Benchmark for Li3Zn2Sn4 (P63/mmc)

Volume
- calculated, r2SCAN+rVV10: 21.33 Å³/atom
- calculated, r2SCAN: 21.65 Å³/atom
- calculated, PBE: 22.3 Å³/atom
- expt.: 21.82 Å³/atom (293 K, diffraction)